Compound  Symmetry  System  Theory  Remark  Result  experimental value
Ag2ZnSiO4  I-4  -  HSE06  -  computed min. direct gap 2.524 eV; orientationally averaged effective hole mass (harmonic average) 2.106 m_0  -
Ca3SeC3  Cmmm  uniaxially strained by +0.5% along [010]  rSCAN  -  computed min. direct gap 0.666 eV  -
POFCl2  P2_1/c  under 6 GPa pressure  GW (G₀W₀@HSE06)  -  computed min. direct gap 9.343 eV  -
Fr4Au4Se3S  Imm2  at 4.5 GPa  r2SCAN+SOC  -  computed min. direct gap 2.107 eV  -
Zn6STe5  C222  -  HSE06  -  computed min. direct gap 2.160 eV  -
HfSn3S3Se5  P3m1  uniaxially strained by +1% along [11-20]  HSE06+D3(BJ)  -  computed min. direct gap 1.493 eV; energy relative to the unstrained structure 0.858 meV atom⁻¹; uniaxial stress (+ tensile, − compressive) 1.155 GPa  -
Ga2SSe2  Imm2  +1% equibiaxial strain in (001)  M06  -  computed min. direct gap 3.007 eV  -
KNaHgTe2  I-4m2  -  HSE06  -  computed min. direct gap 0.897 eV  -
AuAlS2  Pccm  -  HSE06+D3(BJ)  -  computed min. direct gap 2.623 eV  -
Bi2Ti4O11  C2/m  -  HSE06  -  computed min. direct gap 4.034 eV  -
PbB2HfO6  R-3  -  HSE06  -  computed min. direct gap 5.850 eV  -
CdSnO3  Cmcm  on the lattice of SrSnO3  WC  doubtful: the gap is so narrow that the bands may be crossed or inverted  computed min. direct gap 0.292 eV  unstrained CdSnO3 (Pnma): optical gap 3.0 eV (at an unstated temperature)
SrGeN2  I-42d  -  HSE06  -  computed min. direct gap 3.990 eV  -
CuGa2AsSe2  I-4m2  cell parameters taken from CuGa2AsTe2  HSE06  -  computed min. direct gap 0.318 eV  -
Zn2GeSiSb3P  P1  cell parameters taken from Zn2GeSiSb3As  LDA  -  computed min. direct gap 0.286 eV  -
half-Heusler TiCoSb  -  +0.8% equibiaxial strain in (001)  GW (G₀W₀@PBE)  -  computed min. direct gap 2.044 eV  -
BeH2  I-42d  -  mBJ  -  computed min. direct gap 7.805 eV  -
AgAuS  P2_1/m  -  vdW-DF-cx  -  computed min. direct gap 0.278 eV  -
ordered Si0.5Sn0.5  P-6m2  +1.6% (0001) biaxial strain, out-of-plane dimension fixed  HSE06  -  computed min. direct gap 0.485 eV; energy relative to the unstrained structure 7.320 meV atom⁻¹; average in-plane stress (tensile positive) 2.511 GPa  -
KYO2  P6_3/mmc  -  HISS  -  computed min. direct gap 6.650 eV  -
TiSnSe4  P222_1  -  HSE06  -  computed min. direct gap 2.116 eV  -
tetragonal CaWO4  -  +1.5% equibiaxial strain in (001)  HSE06  -  computed min. direct gap 5.721 eV  -
SrInClBr2  P2_1/m  -1.2% equibiaxial strain in (001)  HSE06  -  computed min. direct gap 3.694 eV  -
KAgO2  C2/c  +1.5% equibiaxial strain in (001)  HSE06  -  computed min. direct gap 3.214 eV  -
Zn6SeSTe4  I222  -0.8% equibiaxial strain in (010)  HSE06  -  computed min. direct gap 1.328 eV; energy relative to the unstrained structure 1.057 meV atom⁻¹; average in-plane stress (tensile positive) -0.898 GPa  -
MgBi4O8  P-1  +1% biaxial strain in the (001) plane  GW (G₀W₀@HSE06)  -  computed min. direct gap 2.564 eV  -
MgZn5O6  P-3m1  at 12 GPa  HSEsol  -  computed min. direct gap 3.452 eV  -
BeMg3SeTeS2  Cm  uniaxially strained by +1.6% along [010]  PBEsol+SOC  -  computed min. direct gap 2.308 eV  -
In4S2Te3Se  P1  -  HSE06  -  computed min. direct gap 1.889 eV  -
ZrAs2O6F2  P-3m1  under 2 GPa pressure  evGW@r2SCAN  -  computed min. direct gap 7.672 eV  -
FrCsAgGaCl6  F-43m  -  r2SCAN  -  computed min. direct gap 1.539 eV  -
Pb5SnS4Se2  P-3m1  +2.4% equibiaxial strain in (11-20)  LC-ωPBE  -  computed min. direct gap 4.439 eV; energy relative to the unstrained structure 9.933 meV atom⁻¹; average in-plane stress (tensile positive) 2.295 GPa  -